Calculated properties

Compound; Symmetry; experiment; Theory; Remark; net spin moment [μB/atom]
MoPt2-type VPt₂; Immm, no. 71; -; OFR2; -; 0.0
C40 niobium disilicide; -; -; PBE; -; 0.0
spinel iron chromium sulfide; Fd-3m, no. 227; saturation moment per atom 0.2686 μB (normal spinel, single crystal, 4.2 K, SQUID magnetometry); HSEsol; -; 0.3
RbOs₂O₆ beta-pyrochlore; -; -; revPBE; -; 0.0
isoferroplatinum (FePt₃); -; FePt3 (disordered fcc, Fm-3m): saturation moment per atom 1 μB (disordered by cold working, low temperature); r²SCAN+rVV10; in its own antiferromagnetic order; 0.0
hexagonal MnPtGa; P63/mmc; saturation moment per atom 1.05 μB (Ni2In type, powder, magnetometry); PBE; in its own antiferromagnetic order; 0.0
hexagonal CeCo₃B₂; P6/mmm, no. 191; -; rev-vdW-DF2; -; 0.0
monoclinic bismuth manganite; C2/c, no. 15; saturation moment per atom 0.72 μB (monoclinic perovskite); r²SCAN+rVV10; -; 0.8
rhombohedral YbFe₂O₄; R-3m, no. 166; -; revPBE; -; 0.1
tetragonal Nb₅Ge₃; I4/mcm, no. 140; -; LAK; -; 0.0
Mn7SiO12; I41/acd; -; PBE+D3; "D3 may have made this false; in its own antiferromagnetic order"; 0.0
kagome-staircase nickel orthovanadate; -; -; AM05; -; 0.2
hexagonal Sc₃In; P6₃/mmc, no. 194; saturation moment per atom 0.045 μB (hexagonal); RPBE; -; 0.4
GdAs; Fm-3m; -; r²SCAN0; in its own antiferromagnetic order; 0.0
pyrite-type cobalt diselenide; -; -; r²SCANh; -; 0.3
trirutile cobalt antimonate; -; -; vdW-DF-cx; in its own antiferromagnetic order; 0.0
tolbachite (copper(II) chloride); C2/m, no. 12; -; r²SCAN+rVV10; in its own antiferromagnetic order; 0.0
cubic GdIn₃; Pm-3m, no. 221; -; r²SCANh; in its own antiferromagnetic order; 0.0
rhodochrosite (MnCO3); R-3c; -; r²SCAN+rVV10; in its own antiferromagnetic order; 0.0
hexagonal Sc₅Sn₃; P6₃/mcm, no. 193; -; r²SCAN+rVV10; -; 0.0
C14 ScMn₂; P6₃/mmc, no. 194; -; LAK; in its own antiferromagnetic order; 0.0
EuIr2Si2; I4/mmm; -; vdW-DF2; -; 1.4
tetragonal triuranium silicide; -; -; r²SCAN+rVV10; -; 0.4
cubic Laves phase SmRh₂; -; saturation moment per atom 0.177 μB (cubic Laves); r2SCAN; 4f moments left out; 0.0